| formula | symmetry | method | remark | volume per atom [A^3/atom] | lab value |
|---|---|---|---|---|---|
| ordered Sn0.2Si0.1Ge0.7 | Cm, no. 8 | MACE-MPA-0 (machine-learned potential) | - | 25.1 | - |
| Ga5N2PAs2 | Cm | SevenNet-l3i5 (machine-learned potential) | - | 17.5 | - |
| YMn6Ge6 | P6/mmm, no. 191 | PBE | - | 14.5 | - |
| MgCdO2 | P-4m2 | PBEsol | - | 13.9 | - |
| Ni2Cu | P-3m1 | MEAM (force field) | - | 11.2 | - |
| PtNi2 | Immm, no. 71 | PET-OMat-S (machine-learned potential) | - | 12.5 | - |
| HfTi4N5 | Immm | PBEsol | - | 9.8 | - |
| face-centered cubic indium | - | LDA | - | 24.4 | In (I4/mmm): volume = 25.49 Å³/atom (diffraction) |
| In2NSb | R3m | PBEsol | - | 23.4 | - |
| zirconia | P4_2/nmc, no. 137 | rigid-ion Morse (force field) | doubtful | 11.0 | volume = 11.16 Å³/atom (diffraction) |
| face-centered cubic nickel | - | PBEsol | - | 10.4 | volume = 10.94 Å³/atom (293 K, diffraction) |
| Sr2CaMgC4O12 | Pm | SevenNet-l3i5 (machine-learned potential) | - | 12.2 | - |
| zinc-blende aluminum phosphide | F-43m, no. 216 | PBE+rVV10L | - | 20.7 | - |
| ordered Si0.75Ge0.25C | Pm-3m, no. 221 | GFN1-xTB (tight binding) | - | 9.5 | - |
| zinc-blende gallium antimonide | - | PBEsol | - | 28.5 | - |
| delafossite LaCuO2 | - | PET-OMat-S (machine-learned potential) | - | 18.3 | volume = 18.10 Å³/atom (diffraction) |
| Bi2SeS2 | Pm, no. 6 | PBE+D3(BJ) | - | 26.4 | - |
| vacancy-ordered double perovskite rubidium hexabromostannate | - | PBEsol | - | 33.3 | - |
| VMn | Pm-3m | LDA | - | 11.1 | volume = 12.19 Å³/atom (diffraction) |
| WReS2TeSe | Pm, no. 6 | PBE+D3(BJ) | - | 19.4 | - |
| LiYS2 | R-3m, no. 166 | PET-OMat-S (machine-learned potential) | - | 20.4 | - |
| 4H diamond (C) | P63/mmc | GFN1-xTB (tight binding) | - | 5.6 | C (Fd-3m): volume = 5.67 Å³/atom (323 K, diffraction) |
| diamond cubic Si | Fd-3m | PBE | - | 20.4 | volume = 20.02 Å³/atom (diffraction) |
| ordered Ge0.1Si0.9 | Cm, no. 8 | MACE-MPA-0 (machine-learned potential) | - | 20.7 | - |
| AlGa2N3 | P-3m1, no. 164 | PET-OMAD-S (machine-learned potential) | - | 9.0 | - |
| CoNi2Si6 | I4/mmm, no. 139 | PBE | - | 13.1 | - |
| MgZn2SeTe2 | Imm2, no. 44 | PBEsol | - | 27.5 | - |
| TaVN2 | P-6 | LDA | - | 10.1 | - |
| Pb3ZrSn2O9 | Cm, no. 8 | PBE | - | 14.8 | - |
| Ni5Pt3GeSi7 | Pm, no. 6 | PET-OMat-S (machine-learned potential) | - | 13.6 | - |
| NaCl-type lanthanum arsenide | - | MACE-MPA-0 (machine-learned potential) | - | 29.8 | volume = 29.09 Å³/atom (diffraction) |
| GaAlO3 | Cm | PBE | - | 10.3 | - |